In the lab, FeF2 (P42/mnm) shows a volume of 12.17 Å³/atom (diffraction). When rutile FeF2 (space group P42/mnm) is calculated with PBE (remark: not the ground state), the volume is 13 A^3/atom.

We ran PBEsol on WB₄ (space group #71) and found that its D(E) averaged from about 0.4 eV below to about 0.4 eV above EF is 0.094 states/eV per atom.

When ZrNbN₂ (space group #123) (+2.4% biaxial strain parallel to (001)) is calculated with r2SCAN, the frequency of the lowest Γ-point optical mode (negative values denote imaginary frequencies) is 134.9 cm⁻¹.

When MgO (magnesia, Fm-3m) is measured, the band gap is 7.8 eV. We ran GW (G0W0@PBE) on h-MgO (space group P63/mmc) and found that its computed Eg^dir is 5.515 eV.